Simulation summary

Calculations on CrGeO4 in I41md, no. 109 with r2SCAN meta-GGA yield a largest atomic magnetic moment of 1.78 μB, a magnetisation μ_0M of 0.41 T and a lowest energy among non-FM spin configurations, referenced to FM of 30 meV per magnetic atom.

Calculations on the (130) surface of YTa2N4 in Cmcm (slab: large) with RPBE yield an E_ad of H using RPBE of 0.126 eV.

With HSE06 hybrid DFT, we obtain for wurtzite-stannite copper zinc germanium sulfide in Pmn21, no. 31 a theoretical E_g (direct) of 1.82 eV and a theoretical band gap including spin-orbit coupling of 1.82 eV. In experiments on Cu2ZnGeS4 (Pmn21), the smallest direct gap is 2.38 eV (300 K, electrolyte electroreflectance) and the band gap is 2.0 eV (orthorhombic).

With r2SCAN meta-GGA, we obtain for Ag2BeGeSe4 in I-4, no. 82 a D_calc of 5.53 g/cc, a decomposition energy (negative if stable) of 7 meV atom⁻¹ and a cohesion energy of 3.35 eV/atom.

With r2SCAN meta-GGA, we obtain for Ag2HgGeTeS3 in Cm, no. 8 a D_calc of 5.93 g/cc, a decomposition energy (negative if stable) of 37 meV atom⁻¹ and a cohesion energy of 2.87 eV/atom.

With r2SCAN meta-GGA, we obtain for La6MoO12 in R-3, no. 148 (remark: without LO-TO splitting) a highest optical phonon frequency at Γ of 722 cm⁻¹.

Calculations on the (1 0 0) facet of Sm2ErGa2 in P4/mbm, no. 127 with r2SCAN meta-GGA yield a γ_surf of 1.29 J m-2.

With r2SCAN meta-GGA, we obtain for the (100) surface of Cu2C3S3 in P-1 an E_vac − E_F of 5.36 eV.

With r2SCAN meta-GGA, we obtain for the (1 0 0) facet of Zr8O2N3 in C2/m, no. 12 a γ_surf of 1.83 J m-2.

With r2SCAN+rVV10, we obtain for CsAuI2Cl in I4/mmm, no. 139 a total magnetic moment per atom of 0.00 μB per atom.

Calculations on Fe(N2H5)2(SO4)2 (iron(II) hydrazinium sulfate) in P-1, no. 2 with r2SCAN+rVV10 yield a total magnetic moment per atom of 0.00 μB per atom.

Calculations on ScTa(PO4)2(SO4) in Cc, no. 9 with r2SCAN meta-GGA yield a volume of 14.6 Å^3/atom.

Calculations on In5P3Te3 in Cm, no. 8 with derived from HSE06, and from the study of doping limits (r2SCAN, against HSE06's band edges) yield an energy difference between the n-type and p-type doping limits of 0.25 eV.

With r2SCAN meta-GGA, we obtain for the (4-1-32) facet of Hf12TiN7 in R-3, no. 148 an E_vac − E_F of 3.45 eV.

Calculations on the (10-10) facet of Ga(IO3)3 (gallium iodate) in P63, no. 173 with r2SCAN meta-GGA yield an E_vac − E_VBM of 7.84 eV.

Calculations on the (10-1) surface of Dy3U2Ru4 in C2/m with r2SCAN meta-GGA yield a γ_surf of 1.31 J m-2.

Calculations on ZrNbGe in Pnma with r2SCAN meta-GGA yield a total magnetic moment per atom of 0.00 μB per atom.

Calculations on BaGaN in Cmcm, no. 63 with r2SCAN meta-GGA yield a formation energy per atom of -0.64 eV/atom.

With HSE06 hybrid DFT, we obtain for LiTaO3 in Pnma a theoretical band gap E_g of 4.16 eV. In the lab, LiTaO3 (R3c) shows a band gap of 4.7 eV.

Calculations on EuNi2Sb2 in I4/mmm with r2SCAN+rVV10 yield a D_calc of 8.44 g/cc, a decomposition energy (negative if stable) of 29 meV atom⁻¹, a cohesion energy of 4.17 eV/atom and a density of states at the Fermi level of 0.56 per eV per atom.

With HSE06 hybrid DFT, we obtain for Ag3AsSe4 in Pmn21, no. 31 a theoretical band gap E_g of 0.91 eV.

Calculations on YPd6Hg5 in Cmmm, no. 65 with r2SCAN meta-GGA yield a bulk elastic modulus of 123 GPa.

Calculations on the (112) surface of VNi in I41/amd with r2SCAN meta-GGA yield an E_vac − E_F of 4.63 eV.

With the study of doping limits (r2SCAN, against HSE06's band edges), we obtain for Sr3Ga2N4 in C2/c, no. 15 a p-type doping limit above the VBM of 0.58 eV, an n-type Fermi-level pinning position below the conduction band edge of 0.56 eV and a lower of the n-type and p-type doping limits of 0.56 eV.